MoWC2 (P63/mmc): calculated and measured properties

### Lattice constant a
| source | value | notes |
|---|---|---|
| PBEsol | 2.896 Å | calculated |
| r2SCAN | 2.913 Å | calculated |
| measured | 2.907 Å | hexagonal P6_3/mmc, ceramic, X-ray diffraction |

### Lattice constant c
| source | value | notes |
|---|---|---|
| PBEsol | 11.34 Å | calculated |
| r2SCAN | 11.36 Å | calculated |
| measured | 11.372 Å | hexagonal P6_3/mmc, ceramic, X-ray diffraction |